First-principles data

At the DFT (PBEsol) level, BaSnGe3O9 (P-6c2, #188) (at 16 GPa) shows an a-axis length of 6.601 Å, a cell length c of 10.05 Å, a theoretical density of 5.410 g/cm³, a mean nearest-neighbor separation of 1.795 Å, a shortest Ba–neighbor distance in the first coordination shell of 2.596 Å and a first-shell Ba bond distance (max.) of 2.596 Å. Measurements on BaSnGe3O9 (P-6c2) at ambient pressure find a = 6.894, c = 10.233 Å (diffraction). At the DFT (PBEsol) level, TlTi5S8 (C2/m) (-2.4% biaxial strain in the (001) plane) shows a density of states N(E) averaged over approximately E_F ± 0.4 eV of 0.535 states/eV per atom, an elastic strain energy of 10.30 meV atom⁻¹ and a mean in-plane normal stress in the tension-positive convention of -3.915 GPa. According to HSE06@PBE, CuPt-type InGaP2 (+2% biaxial strain in the (0001) plane, other dimensions held) has a calculated band gap E_g of 0.99 eV. When unstrained InGaP2 (CuPt-ordered, R3m) is measured, the band gap is 1.8 eV (298 K, approximate, spontaneously ordered sample). At the PBEsol0 level, TiSO5 (Pnma, #62) (at 1.5 GPa) shows a calculated minimum vertical band gap of 4.433 eV. According to LAK, H2MnO2 (C2/m) (+2% uniaxial strain along [100], other dimensions held) has a magnetic moment of 0.00 μ_B/atom. According to revPBE, the hafnium niobium oxide Hf3NbO8 (P-4m2, #115) (remark: doubtful) has a density of states N(E) averaged over approximately E_F ± 0.4 eV of 0.261 states/eV per atom. According to MACE-MPA-0 (machine-learned potential), the barium strontium hafnium oxide BaSrHf2O6 (P42/mcm, #132) has a highest Gamma-point phonon wavenumber of the calculated cell of 775.0 cm⁻¹ and an energy per atom referenced to the I-42m atomic arrangement of 2.352 meV atom⁻¹. At the HSE06@PBE level, the gallium aluminum nitride GaAlN2 (P3m1, #156) (+2.25% biaxial strain in the (0001) plane, other dimensions held) shows a calculated minimum vertical band gap of 3.632 eV. According to r2SCAN meta-GGA, Ca2PbO4 (Pbam) has an a-axis length of 5.853 Å, a unit-cell parameter b of 9.791 Å, a cell length c of 3.398 Å, a theoretical density of 5.993 g/cm³ and a mean nearest-neighbor separation of 2.227 Å. In experiments on it, a = 5.836, b = 9.745, c = 3.381 Å (on the paper's own axes). At the r2SCAN meta-GGA level, In3AlB2P6 (Cm, #8) (remark: doubtful: it includes the strain energy of another functional's geometry) shows an enthalpy of formation of -0.13 eV per atom. At the DFT (PBE) level, WMoSe2S2 (P3m1, #156) (remark: doubtful: it includes the strain energy of another functional's geometry) shows an enthalpy of formation of -0.71 eV per atom. At the DFT (PBEsol) level, PbSnSSe (R3m, #160) (+1.6% biaxial strain in the (0001) plane) shows a mean atomic volume of 26.3 Å³ per atom. At the GLLB-SC level, K3NaS2O8 (P-3m1, #164) (at 7.5 GPa) shows a calculated band gap E_g of 10.77 eV. According to DFT (PBE), Al2AsSb (R3m, #160) (remark: doubtful: it includes the strain energy of another functional's geometry) has an enthalpy of formation of -0.29 eV per atom. According to WC, the lithium barium gallium phosphide LiBaGaP2 (I-4m2, #119) (+1% uniaxial strain along [001]) has a calculated minimum vertical band gap of 0.487 eV. According to GFN1-xTB (tight binding), GaAl6SbAs6 (Imm2) has a softest optical mode frequency at q = 0 (negative if unstable) of -33.82 cm⁻¹. At the DFT (PBEsol) level, AuCuCd4Sn4 (C2) shows an enthalpy of formation of -0.01 eV per atom. At the rev-vdW-DF2 level, Ge2SbGaTe5 (P3m1, #156) (+2% biaxial strain in the (0001) plane) shows a mean atomic volume of 28.7 Å³ per atom. According to r2SCAN meta-GGA, PbBVO5 (P31) has a magnetic moment of 0.00 μ_B/atom. According to DFT (PBE), InAlPSb (Pmm2, #25) (+1.5% biaxial strain in the (010) plane) has a mean atomic volume of 28.4 Å³ per atom. At the rev-vdW-DF2 level, AlB2N3 (P3m1, #156) (remark: doubtful: the average over energy may be far from the value at the Fermi level itself, and can even change the other way) shows a density of states N(E) averaged over approximately E_F ± 0.4 eV of 0.198 states/eV per atom. At the DFT-LDA level, W2MoO9 (Cmmm) (remark: doubtful: it includes the strain energy of another functional's geometry) shows an enthalpy of formation of -2.36 eV per atom. At the DFT (PBE) level, the copper indium gallium oxide Cu2InGaO4 (Pnnm, #58) (-1% biaxial strain in the (100) plane) shows an electron effective mass m* of 0.47 m_0. At the PBE+D3(BJ) level, MgZnSi2N4 (P21, #4) shows a calculated band gap E_g of 3.53 eV. According to DFT (PBEsol), the copper cobalt tin selenide Cu2CoSnSe4 (Fmm2, #42) (+3% uniaxial strain along [001], other dimensions held) has a mean nearest-neighbor separation of 2.394 Å, a shortest Sn–neighbor distance in the first coordination shell of 2.653 Å and a first-shell Sn bond distance (max.) of 2.655 Å. According to DFT (PBE), CdI2-type TiTe2 has a ρλ along the c-axis of 66.60 10⁻¹⁶ Ω m². According to rev-vdW-DF2, PdSe2O5 (C2/c, #15) has an a-axis length of 12.12 Å, a unit-cell parameter b of 5.657 Å, a cell length c of 7.085 Å, a theoretical density of 4.940 g/cm³, a mean nearest-neighbor separation of 1.773 Å and a conventional-cell β of 107.6 °. Experiment gives PdSe2O5 (C2/c) a = 12.198, b = 5.55, c = 7.2 Å (193 K, X-ray diffraction, on the paper's own axes). According to r2SCAN meta-GGA, the hafnium titanium selenide Hf2TiSe6 (Immm, #71) (remark: doubtful: it includes the strain energy of another functional's geometry) has an enthalpy of formation of -1.01 eV per atom. According to r2SCAN meta-GGA, Hg2SeTe (R3m, #160) has a mean atomic volume of 32.5 Å³ per atom. According to SevenNet-l3i5+D3(BJ) (machine-learned potential), the sodium lanthanum titanium oxide NaLaTi2O6 (I-42m, #121) (+2.4% biaxial strain in the (100) plane, other dimensions held) has an elastic strain energy of 16.45 meV atom⁻¹ and a mean in-plane normal stress in the tension-positive convention of 8.996 GPa. At the LDA (VWN) level, the tin iodide SnI4 (P-43m, #215) shows a calculated minimum vertical band gap of 0.793 eV. When SnI4 (Pa-3) is measured, the optical gap is 2.6 eV (film, UV-vis absorption). At the DFT (PBEsol) level, the manganese platinum oxide Mn3PtO (P-4m2, #115) shows a magnetic moment of 0.00 μ_B/atom.